* TaSi5C5Sn (Cm): MACE-MPA-0 (machine-learned potential) volume 12.7 Å³ per atom
* 1T-PtSe2 (P-3m1): vdW-DF-cx volume 20.8 Å³ per atom; vs experiment: volume 20.18 Å³/atom (diffraction)
* Pb2TiSnO6 (P4/mmm): PET-OMat-S (machine-learned potential) volume 13.3 Å³ per atom
* B2NP (P-6m2): LDA volume 11.8 Å³ per atom
* LaScGe (I4/mmm): PET-OMAD-S (machine-learned potential) volume 24.8 Å³ per atom
* Si2GeO6 (C222): r2SCAN volume 14.5 Å³ per atom
* alpha-quartz silica: PET-OMat-S (machine-learned potential) volume 13.3 Å³ per atom; vs experiment: volume 12.55 Å³/atom (diffraction)
* orthorhombic CrVO4 (Cmcm): SevenNet-0 (machine-learned potential) volume 12.3 Å³ per atom; vs experiment: volume 11.38 Å³/atom (diffraction)
* Si3GeSn2 (Imm2): PBE volume 25.6 Å³ per atom
* Ge2Sb2Se5 (P-3m1): r2SCAN+rVV10 volume 24.9 Å³ per atom
* SnGeSi2O8 (C2), -0.8% uniaxial strain along [100]: r2SCAN+rVV10 volume 14.1 Å³ per atom
* Ta2MoC3 (C2/m): PBEsol volume 10.7 Å³ per atom